Computed values

| Formula | Space group | Method | B0 [GPa] | experiment |
|---|---|---|---|---|
| rock-salt yttrium monoantimonide | Fm-3m, #225 | PBEsol | 65 | bulk modulus = 58 GPa (synchrotron powder X-ray diffraction under pressure) |
| InAu2Sb | Pmmm, #47 | SevenNet-l3i5 (machine-learned potential) | 74 | - |
| NaAlGeO4 | I-4, #82 | SevenNet-l3i5 (machine-learned potential) | 50 | - |
| GeSi2 | C2/m, #12 | PBEsol | 85 | - |
| TiNb2Mo5 | I4/mmm | PBEsol | 235 | - |
| Cd5HgSTe5 | P3m1, #156 | PET-OMat-S (machine-learned potential) | 36 | - |
| HfTi3CN2 | Imm2, #44 | MACE-MPA-0 (machine-learned potential) | 232 | - |
| Mo3SSe5 | P3m1, #156 | rVV10 | 48 | - |
| ZnLa2 | P4/mmm | HSE06 | 34 | - |
| Cs2CoS2F | P-3m1, #164 | PBEsol | 57 | - |
| CaLa2AuAl3Ge2 | Amm2, #38 | PET-OMat-S (machine-learned potential) | 66 | - |
| Na2MgHfTe4 | P2/m | PBEsol | 34 | - |